PET-OMat-S (machine-learned potential) predicts that In3AlAs4 (space group Cm) (remark: without LO-TO splitting) has a maximum zone-center phonon frequency (no LO-TO splitting) of 317 1/cm.

DFT (PBE) gives NbAs (space group I41md) (-1.5% uniaxial strain along [100]) (remark: without LO-TO splitting) a maximum zone-center phonon frequency (no LO-TO splitting) of 264 1/cm. In experiments on unstrained NbAs (body-centred tetragonal, non-centrosymmetric (C4v), I41md), the highest zone-centre phonon is 275 cm⁻¹ (single crystal, 300 K, Raman spectroscopy).

PET-OMat-S (machine-learned potential) predicts that trigonal ordered In₀.₅Ga₀.₅P (space group #156) ([11̄00]–[112̄0] shear strain: +1.8%) (remark: without LO-TO splitting) has a maximum zone-center phonon frequency (no LO-TO splitting) of 340 1/cm. As measured, unstrained In0.5Ga0.5P (alloy, F-43m) has a highest zone-centre phonon of 372 cm⁻¹ (infrared transmission).

DFT (r2SCAN) gives antifluorite Mg₂Pb (remark: without LO-TO splitting) a maximum zone-center phonon frequency (no LO-TO splitting) of 216 1/cm.

SevenNet-l3i5 (machine-learned potential) gives MgZnTe2 (space group R3m) (remark: without LO-TO splitting) a maximum zone-center phonon frequency (no LO-TO splitting) of 242 1/cm.

optB86b-vdW predicts that tetragonal Sc₂AlN₃ (space group #139) (remark: without LO-TO splitting) has a maximum zone-center phonon frequency (no LO-TO splitting) of 711 1/cm.

Tersoff (force field) predicts that SiGe (space group P21/m) (remark: without LO-TO splitting) has a maximum zone-center phonon frequency (no LO-TO splitting) of 516 1/cm. When Si0.5Ge0.5 (diamond-type random alloy, Fd-3m) is measured, the highest zone-centre phonon is 490 cm⁻¹ (film, 300 K, Raman scattering).

MACE-MPA-0 (machine-learned potential) gives orthorhombic LiH₂AlCO₅ (space group #74) (remark: without LO-TO splitting) a maximum zone-center phonon frequency (no LO-TO splitting) of 3132 1/cm.

DFT (PBEsol) predicts that CuPt-ordered In₀.₅Ga₀.₅Sb (under an applied pressure of 4 GPa) (remark: without LO-TO splitting) has a maximum zone-center phonon frequency (no LO-TO splitting) of 226 1/cm.

PET-OMat-S (machine-learned potential) gives hexagonal MoPb₂ (space group #180) (remark: without LO-TO splitting) a maximum zone-center phonon frequency (no LO-TO splitting) of 146 1/cm.

MEAM (force field) gives tetragonal MnFe (space group #123) (remark: without LO-TO splitting) a maximum zone-center phonon frequency (no LO-TO splitting) of 209 1/cm.

PET-OMat-S (machine-learned potential) gives Cu3Au-type TiZn₃ (fixed VZn₃ cell) (remark: without LO-TO splitting) a maximum zone-center phonon frequency (no LO-TO splitting) of 280 1/cm.

DFT (PBE) predicts that tetragonal LaNbC₂ (space group #123) (fixed ScNbC₂ cell) (remark: without LO-TO splitting) has a maximum zone-center phonon frequency (no LO-TO splitting) of 725 1/cm.

PET-OMAD-S (machine-learned potential) gives trigonal V₂HfCN₂ (space group #156) (remark: without LO-TO splitting) a maximum zone-center phonon frequency (no LO-TO splitting) of 681 1/cm.

PET-MAD-S 1.6 (machine-learned potential) predicts that Ge5Si3 (space group P3m1) (+1.5% biaxial strain in the (0001) plane) (remark: without LO-TO splitting) has a maximum zone-center phonon frequency (no LO-TO splitting) of 398 1/cm.

MACE-MPA-0 (machine-learned potential) predicts that GaInN2 (space group P3m1) (remark: without LO-TO splitting) has a maximum zone-center phonon frequency (no LO-TO splitting) of 634 1/cm.

rev-vdW-DF2 predicts that zinc-blende HfC (remark: without LO-TO splitting) has a maximum zone-center phonon frequency (no LO-TO splitting) of 554 1/cm.

DFT (PBE) gives trigonal ordered Ge₀.₂₅Si₀.₇₅ (space group #156) (+1.6% strain applied along the [0001] axis) (remark: without LO-TO splitting) a maximum zone-center phonon frequency (no LO-TO splitting) of 477 1/cm. In experiments on Ge0.25Si0.75 (diamond-type random alloy, Fd-3m), the highest zone-centre phonon is 502 cm⁻¹ (film, 300 K, Raman scattering).

rev-vdW-DF2 gives hexagonal B₂NAs (space group #187) (remark: without LO-TO splitting) a maximum zone-center phonon frequency (no LO-TO splitting) of 1189 1/cm.

AM05 gives Sn5STe4 (space group I4/mmm) (remark: without LO-TO splitting) a maximum zone-center phonon frequency (no LO-TO splitting) of 178 1/cm.

DFT (PBEsol) gives tetragonal K₂Ag₂SeTe (space group #99) (biaxially strained by +2% in the (001) plane) (remark: without LO-TO splitting) a maximum zone-center phonon frequency (no LO-TO splitting) of 136 1/cm.

SevenNet-0 (machine-learned potential) predicts that monoclinic InCuO (space group #12) (remark: without LO-TO splitting) has a maximum zone-center phonon frequency (no LO-TO splitting) of 661 1/cm.

GFN1-xTB (tight binding) predicts that AlB5As6 (space group Amm2) (remark: without LO-TO splitting) has a maximum zone-center phonon frequency (no LO-TO splitting) of 947 1/cm.

PET-OMAD-S (machine-learned potential) gives monoclinic As₃Sb (space group #6) (remark: without LO-TO splitting) a maximum zone-center phonon frequency (no LO-TO splitting) of 211 1/cm.

SevenNet-0 (machine-learned potential) predicts that Mg4CuS5 (space group I4/mmm) (remark: without LO-TO splitting) has a maximum zone-center phonon frequency (no LO-TO splitting) of 297 1/cm.

MACE-MPA-0 (machine-learned potential) gives InAlPAs (space group P3m1) (remark: without LO-TO splitting) a maximum zone-center phonon frequency (no LO-TO splitting) of 359 1/cm.

PET-OMAD-S (machine-learned potential) predicts that Cs2TlPb3I9 (space group P-3m1) (remark: without LO-TO splitting) has a maximum zone-center phonon frequency (no LO-TO splitting) of 127 1/cm.

DFT (r2SCAN) predicts that cubic NbP (space group #225) (remark: without LO-TO splitting) has a maximum zone-center phonon frequency (no LO-TO splitting) of 276 1/cm. Experimentally, NbP (non-centrosymmetric body-centred tetragonal (NbAs type), I41md) has a highest zone-centre phonon of 389.2 cm⁻¹ (single crystal, 300 K, polarized micro-Raman).

DFT (PBEsol) predicts that trigonal B₃PAsSb (space group #156) (remark: without LO-TO splitting) has a maximum zone-center phonon frequency (no LO-TO splitting) of 778 1/cm.

DFT (PBEsol) gives cubic Mg₃Cu₃As₄ (space group #215) (remark: without LO-TO splitting) a maximum zone-center phonon frequency (no LO-TO splitting) of 281 1/cm.

DFT (PBE) gives hexagonal MoP (space group #187) (biaxially strained by -1.2% in the (0001) plane) (remark: without LO-TO splitting) a maximum zone-center phonon frequency (no LO-TO splitting) of 405 1/cm. As measured, unstrained MoP (P-6m2) has a highest zone-centre phonon of 409 cm⁻¹ (single crystal, Raman at room temperature).

PBE+D3(BJ) predicts that hexagonal ordered In₀.₅Ga₀.₅S (space group #187) (under an applied pressure of 0.5 GPa) (remark: without LO-TO splitting) has a maximum zone-center phonon frequency (no LO-TO splitting) of 334 1/cm.